Calculated properties

According to r2SCAN meta-GGA, TiWAl2 (space group I4/mmm, no. 139) has a density of electronic states g(E) within roughly 0.2 eV on either side of the Fermi level of 0.486 states/eV per atom and an average electron speed at the Fermi level of 4.557 10⁵ m/s. At the GGA-PBEsol level, Ge3C (space group P-4m2) shows a volume per atom of 16.9 Å^3/atom. At the MACE-MPA-0 (machine-learned potential) level, LaAgBiSb (space group P4/nmm) shows a ΔEf of -0.71 eV per atom. According to DFT-LDA, C (space group R-3m, no. 166) has a volume per atom of 8.8 Å^3/atom. In the lab, C (Fd-3m) shows a volume of 5.67 Å³/atom (303 K, diffraction). At the GGA-PBE level, FeNiP (space group Pm, no. 6) (-2% biaxial strain parallel to (010)) shows a lattice parameter a of 5.684 Å, a lattice parameter b of 3.463 Å, a c-axis length of 5.714 Å, a density of 7.423 g/cm³, an average nearest-neighbor distance of 2.201 Å and a distance from iron to the closest atom in its first coordination shell of 2.125 Å. According to CHGNet 0.3.0 (machine-learned potential), Mg3Tm (space group Pm-3m, no. 221) has a bulk modulus B of 39 GPa. According to MACE-MPA-0 (machine-learned potential), TaWNbAsP2 (space group Cm, no. 8) has a VRH shear modulus G of 123.5 GPa, an E_VRH of 315.7 GPa, an isotropic Poisson ratio (VRH) of 0.279, a longitudinal sound speed in the polycrystalline material of 6.173 km/s, a transverse acoustic velocity vT in polycrystalline form of 3.420 km/s and an elastic-constant Debye temperature TD of 454.1 K. At the DFT-LDA level, WSeTe (space group P-6m2, no. 187) (+3% biaxial strain parallel to (0001)) (remark: doubtful: the gap is so narrow that the bands may be inverted) shows a CBM effective mass of 0.44 m0. At the GGA-PBEsol level, CsRbSnI6 (space group F-43m) (+2.25% uniaxial strain along [111]) shows a volume per atom of 42.9 Å^3/atom. According to GGA-PBEsol, SrSc2ZrO6 (space group R32, no. 155) has a CBM effective mass of 0.68 m0. At the revTPSS level, LaIrGe (space group I4_1md, no. 109) (+1.6% [001] uniaxial strain) shows a density of electronic states g(E) within roughly 0.2 eV on either side of the Fermi level of 0.618 states/eV per atom, an E_strained − E_unstrained of 1.462 meV per atom and an axial stress under uniaxial loading (tensile positive) of 1.344 GPa. According to r2SCAN meta-GGA, In2Au2O3S3 (space group C2, no. 5) has a CBM effective mass of 0.51 m0. According to HSE06@PBE, MgAl2HfO6 (space group P4/mmm, no. 123) (6 GPa) has a calculated bandgap energy of 3.83 eV. According to GGA-PBE, SnO2 (space group P4_2/mnm, no. 136) (at the lattice parameters of RuO2) has an average nearest-neighbor distance of 1.950 Å and an average Sn-site bond length (6 nearest neighbors) of 1.982 Å. At the HSE06+D3(BJ)-ATM level, YAlGa2N4 (space group Pm, no. 6) shows a calculated smallest direct gap of 3.222 eV. At the PBE0@PBE level, an isolated sheet of Sn2PtS3Se3 (remark: doubtful) shows an ionization potential of 6.58 eV. At the SevenNet-0 (machine-learned potential) level, InGaN2 (space group P63mc) shows a volume per atom of 13.1 Å^3/atom. According to rev-vdW-DF2, InTe (space group P63/mmc) (remark: without LO-TO splitting) has a highest optical phonon frequency at Γ of 197 cm⁻¹. At the GGA-PBEsol level, sphalerite ZnSe (+1% biaxial strain parallel to (001)) shows a density of 5.308 g/cm³, an average nearest-neighbor distance of 2.448 Å, a distance from zinc to the closest atom in its first coordination shell of 2.448 Å, a largest Zn–ligand distance in the first coordination shell of 2.448 Å and a strain along the (001) plane normal of -1.202 %. In the lab, unstrained ZnSe (sphalerite, F-43m) shows a density of 5.28 g/cm³. According to GGA-PBEsol, rutile VO2 has an elastic tensor component C13 of 164.6 GPa, an elastic tensor component C33 of 435.1 GPa, an elastic tensor component C44 of 135.3 GPa and an isotropic Poisson ratio (VRH) of 0.293. According to GGA-PBEsol, TaNb3S8 (space group P2/m, no. 10) (+1.5% biaxial strain parallel to (001)) has a volume per atom of 19.2 Å^3/atom. According to DFT-LDA, an isolated sheet of GaTe (in-plane strain: +2.4%, biaxial) (remark: without LO-TO splitting) has a highest optical phonon frequency at Γ of 288 cm⁻¹. According to r2SCAN meta-GGA, NaLi3H8N4 (space group C2, no. 5) has a CBM effective mass of 0.53 m0. According to GGA-PBEsol, Al3Ta3N8 (space group Pm, no. 6) (-1.5% biaxial strain parallel to (001)) has a largest N–ligand distance in the first coordination shell of 2.166 Å and a strain along the (001) plane normal of 1.461 %. According to DFT-LDA, ZrGa3 (space group I4/mmm, no. 139) (at the lattice parameters of TiGa3) has a density of electronic states g(E) within roughly 0.2 eV on either side of the Fermi level of 0.274 states/eV per atom and an average electron speed at the Fermi level of 7.273 10⁵ m/s. At the GGA-PBE level, MnFeCo3Pt3 (space group P4mm, no. 99) shows a magnetization M of 1.51 μB per atom. At the r2SCAN meta-GGA level, Li2CdFeO3 (space group P4_2/mnm, no. 136) shows a magnetization M of 0.00 μB per atom. At the GGA-PBE level, AlSb (space group Pmmn) shows a largest Al–ligand distance in the first coordination shell of 2.916 Å. At the GGA-PBE level, Ga3PNSb (space group Imm2) shows a volume per atom of 20.0 Å^3/atom. According to PBEsol+D3, wurtzite AlN (-0.8% [0001] uniaxial strain) has a lowest optical phonon frequency at Γ (imaginary shown as negative) of 239.1 cm⁻¹. According to SevenNet-0 (machine-learned potential), Li4NiF7 (space group F-43m, no. 216) has a volume per atom of 12.6 Å^3/atom. At the PBE+D3+SOC level, Ag2Cl (space group P-3m1, no. 164) shows a DOS at the Fermi level of 0.177 states/eV per atom and an average electron speed at the Fermi level of 8.555 10⁵ m/s.